Calculated properties

Task: estimate the r2SCAN result for rhombohedral Cu1 F6 Na1 Zn1 (R-3).
Answer: calculated bandgap 1.30 eV

Q: What does r2SCAN give for trigonal Cu1 F6 Fe1 (P312)?
A: The magnetic moment per atom is 0.38 μB per atom.

Q: What does r2SCAN give for rhombohedral Hf3 Pt4 (R-3)?
A: The calculated bandgap is 0.00 eV.

Q: What does PBE give for spinel magnesium scandium selenide (Fd-3m)?
A: The magnetic moment per atom is 0.00 μB per atom.

Q: What does r²SCAN+U give for tetragonal F5 Ga1 Ni2 O1 (I41md)?
A: The magnetic moment per atom is 0.00 μB per atom.

Q: What does r²SCAN+rVV10 give for tetragonal K1 Nb1 O6 Pb1 Tc1 (P4/nmm)?
A: The average volume per atom is 12.6 A^3/atom.

Q: What does PBE give for orthorhombic Nd1 Rb1 Te3 Zn1 (Cmcm)?
A: The density is 5.01 g/cm^3 and the E_compound − E_competing phases is 5 meV/atom.

Task: estimate the HSE06 result for Tl4Hg3O4 (P2/m).
Answer: calculated E_g (direct) 1.64 eV

Q: What does r2SCAN give for rhombohedral Cd1 K4 P2 (R-3m)?
A: The calculated E_g (direct) is 1.26 eV.

Task: estimate the r2SCAN result for orthorhombic In1 La1 Te2 (Amm2).
Answer: high-frequency dielectric constant ε_∞ (r2SCAN) 19.44

Task: estimate the r²SCAN with spin-orbit coupling in second variation result for hexagonal Bi1 Mn2 Sb1 (P-6m2).
Answer: r2SCAN magnetic anisotropy constant K 2.47 MJ/m³, magnetocrystalline anisotropy energy per magnetic atom (r2SCAN) 0.710 meV and μ_orb of the most magnetic atom (r2SCAN) 0.042 μB

Q: What does r²SCAN+rVV10 give for NaAgC2 (P4/mmm)?
A: The average volume per atom is 17.9 A^3/atom.

Task: estimate the r2SCAN result for tetragonal silver tetrafluoroaurate (AgAuF4) (I4/mcm).
Answer: density 7.17 g/cm^3, E_compound − E_competing phases -87 meV/atom and energy of cohesion 2.92 eV per atom

Task: estimate the r2SCAN result for rhombohedral Cu3 S3 Sb1 (R-3).
Answer: ΔE_f -0.21 eV per atom
When Cu3 S3 Sb1 (P21/c) is measured, the formation enthalpy is -219 kJ/mol (powder, 298 K, EMF with a Cu+ solid electrolyte).

Task: estimate the r²SCANh result for Ca3(PO4)2 (R-3m).
Answer: calculated bandgap 7.34 eV

Q: What does r²SCAN+D4 give for monoclinic PI3·H2O (Cm)?
A: The average volume per atom is 26.9 A^3/atom.

Task: estimate the r²SCAN+rVV10 result for K4CuO4 (I4/m).
Answer: ΔE_f -1.17 eV per atom

Task: estimate the PBEsol, fully quasi-harmonic result for Mg4Zr5Ni6 (Amm2).
Answer: direction-averaged CLTE (PBEsol, full QHA, T = 300 K) 11.1 ppm/K

Q: What does r²SCAN+rVV10 give for monoclinic rhenium(IV) chloride (ReCl4) (P2/c)?
A: The density is 4.47 g/cm^3 and the energy of cohesion is 3.53 eV per atom.

Task: estimate the HSE06 result for trigonal Br6 Rh1 Sn1 Tl1 (P3).
Answer: calculated bandgap 2.25 eV

Task: estimate the r2SCAN result for hexagonal osmium monoboride (OsB) (P-6m2) (no spin).
Answer: average volume per atom 10.3 A^3/atom

Q: What does r2SCAN give for Ba4ZnTiOs2O12 (R-3m)?
A: The maximum magnetic moment on an individual atom is 1.22 μB, the μ_0M is 0.00 T and the ferromagnetic stabilization energy relative to the lowest competing magnetic order is -76 meV per magnetic atom.

Q: What does r2SCAN give for tetragonal Pt2 V1 W1 (I-4m2) (no spin)?
A: The density is 17.60 g/cm^3, the energy of cohesion is 6.25 eV per atom and the Fermi-level density of states is 1.18 per eV per atom.

Task: estimate the r2SCAN result for Lu2Mn3Fe (R-3m).
Answer: density 8.82 g/cm^3, E_compound − E_competing phases 70 meV/atom, energy of cohesion 3.87 eV per atom and Fermi-level density of states 0.92 per eV per atom